HgS₃SeZn₃ (P3m1, trigonal), uniaxially strained by +2% along [1-100]
functional: hybrid DFT (HSE06)
theoretical minimum direct band gap: 1.933 eV

ordered W₀.₅Mo₀.₅Si₂ (P4/mmm, tetragonal), +2% axial strain along [110] at fixed cross-section
functional: PET-OMat-S (machine-learned potential)
strain-induced change in total energy: 6.938 meV/atom
uniaxial stress (tension positive): 7.983 GPa

ordered Ge₀.₇₅Si₀.₂₅ (P-4m2, tetragonal)
functional: DFT (r2SCAN)
elastic stiffness c33: 137.3 GPa
elastic stiffness c44: 71.11 GPa
Poisson's ratio (Hill): 0.196
Vickers hardness (empirical model): 8.933 GPa
longitudinal wave speed cL in a polycrystal: 5.815 km/s
S-wave velocity of the polycrystalline material: 3.575 km/s

2H-CSi (P6₃mc, hexagonal), starting from the wurtzite structure
functional: WC
volume per atom: 10.4 A^3/atom
experimental value: volume = 10.34 Å³/atom (diffraction)

SiO2 (P6222), -3% biaxial strain in the (0001) plane
functional: PBE0@PBE
theoretical band-gap energy: 8.19 eV
experimental value: unstrained SiO2 (phase not stated): band gap = 9.0 eV (indirect)

GdPd3Ga2 (P6/mmm)
functional: PBE+U
magnetic moment: 1.22 μ_B/atom

AsGa₂N (P3m1, trigonal), +1.2% (0001) biaxial strain
functional: hybrid DFT (HSE06)
theoretical band-gap energy: 0.00 eV

Ba₂O₆PbSn (P4/mmm, tetragonal)
functional: SevenNet-l3i5 (machine-learned potential)
Voigt–Reuss–Hill shear modulus: 72.81 GPa
Young's modulus (Voigt–Reuss–Hill average): 181.6 GPa
elastic stiffness c11: 217.1 GPa
elastic stiffness c12: 80.56 GPa
elastic stiffness c13: 64.33 GPa
elastic stiffness c33: 225.6 GPa

BiMn₂SbYb (P3m1, trigonal), uniaxially strained by -0.8% along [0001]
functional: DFT (PBEsol)
a-axis lattice constant: 4.404 angstrom
c-axis lattice parameter: 7.281 angstrom
ρ: 8.332 g/cm3
mean nearest-neighbor separation: 2.734 angstrom
shortest Yb–X distance (X in the first shell): 3.112 angstrom
longest Yb–X distance (X = first-shell neighbor): 3.140 angstrom

Ba₂HfO₆Pb (P4/mmm, tetragonal)
functional: SevenNet-0+D3(BJ) (machine-learned potential)
incompressibility: 131 GPa

rutile GeO2 (P42/mnm)
functional: DFT (PBE)
volume per atom: 9.8 A^3/atom
experimental value: volume = 9.26 Å³/atom (diffraction)

rocksalt SrTe, -1.6% (001) biaxial strain
functional: DFT (PBE)
remark: without LO-TO splitting
highest optical phonon frequency at Γ: 125 cm^-1

CdHgSe₄Zn₂ (P3m1, trigonal), +2% (11-20) biaxial strain
functional: DFT (PBE)
strain-induced change in total energy: 4.990 meV/atom
average of the two in-plane principal stresses (tension taken as positive): 1.574 GPa

S₃SeWZr, two-dimensional structure
functional: DFT (PBEsol)
mean nearest-neighbor separation: 2.457 angstrom
out-of-plane distance between the outermost atoms: 3.301 angstrom
a-axis lattice constant: 3.330 angstrom
cell parameter along the b axis: 5.893 angstrom
average distance from the Zr site to its 6 nearest neighbors: 2.564 angstrom

Ba₂F₃N₃Ru₂ (Fmm2, orthorhombic), uniaxially strained by -0.8% along [100]
functional: DFT (PBE)
longest Ru–X distance (X = first-shell neighbor): 1.864 angstrom
average strain perpendicular to the loading direction: 0.338 %

Fe₂Se₄Zn (Fd-3m, cubic), FM
functional: DFT (PBE)
magnetic moment: 0.29 μ_B/atom